Task: estimate the r²SCAN+D4 result for LiH2SeI in P2_1.
Answer: total magnetic moment per atom 0.00 μB per atom

Task: estimate the r²SCAN+rVV10 result for MgBe2Te3 in Cc.
Answer: Eb (hydrogenic donor) 81.5 meV, hydrogenic donor radius 10.7 Å and ε_static (point-charge screening) 8.2

Task: estimate the r²SCAN+rVV10 result for BaCuSe2 in P4/nmm.
Answer: density 5.94 g/cm^3, decomposition energy ΔEd (compound minus competing phases) -28 meV/atom, cohesive energy 4.26 eV per atom and density of states at the Fermi level 0.33 per eV per atom

Task: estimate the r²SCAN+rVV10 result for the (10-14) facet of Bi2SbSe in R-3m.
Answer: work function 3.92 eV

Q: What does DFT (r2SCAN) give for TaRu in P4/mmm?
A: The mean atomic volume is 15.7 A^3/atom.
When TaRu (P4/mmm) is measured, the volume is 15.96 Å³/atom (diffraction).

Q: What does hybrid DFT (HSE06) give for CaSnTeO6 in P312?
A: The calculated minimum direct band gap is 4.90 eV.

Task: estimate the r²SCAN+U result for CrW12Mo11O48 in Cmmm.
Answer: shear elastic modulus 101 GPa and elastic modulus 265 GPa

Task: estimate the r²SCAN+U result for Ca2CrO4 in Pna2_1.
Answer: shear elastic modulus 48 GPa and elastic modulus 124 GPa

Task: estimate the DFT (r2SCAN) result for Mn2Au5 in C2/m.
Answer: formation energy per atom -0.26 eV per atom

Q: What does r²SCAN+rVV10 give for Sc3Pt2In3 in P-62m?
A: The formation energy per atom is -0.96 eV per atom.

Task: estimate the the study of adsorption in BEEF-vdW (on RPBE's structures) result for the (0 0 1) facet of Mg5Zr3 in P4/mmm.
Answer: BEEF-vdW ensemble uncertainty in the O adsorption energy 0.55 eV

Q: What does hybrid DFT (HSE06) give for NiGeTeO6 in P-31c?
A: The calculated E_gap is 4.23 eV.